First-principles data

We ran PET-OMAD-S (machine-learned potential) on ordered In0.5Ga0.5N (#8) and found that its Θ_D (elastic) is 458.7 K.
We ran PET-OMat-S (machine-learned potential) on the point defect Co_Pt in pyrite-type PtAs2 (substitution level 1/8) and found that its substitution energy is 0.92 eV.
We ran DFT (LDA) on a two-dimensional crystal of GeSb2STe3 (#160) (2-layer-thick film) (remark: doubtful) and found that its electron affinity (EA) is 4.19 eV.
We ran r2SCAN+rVV10 on the point defect Cr_Mn (site 1 of 2) in MgMn4O6 (#2) (substitution level 1/12) and found that its net spin magnetization integrated over the cell is 3 μ_B and its highest spin magnetic moment among all atomic sites is 3.803 μ_B.
We ran TPSS on a two-dimensional crystal of r-BN (#160) (5-layer-thick film) and found that its calculated energy band gap is 4.05 eV. In the lab, BN (R3m) shows an optical gap of 6.15 eV (film, 1 layer, 4 K, deep-UV reflectance contrast).
We ran DFT-PBE on the neutral point defect F_i in Y3LuO6 (#146) (30-atom supercell, referenced to the pure elements) and found that its energy of formation is -0.75 eV.
We ran MACE-MPA-0 (machine-learned potential) on Nb2WMo2 (Fmm2) and found that its formation energy per atom is -0.04 eV atom⁻¹.
When TiCo (P4/mmm) is calculated with MEAM (force field), the mean atomic volume is 12.5 Å³/atom.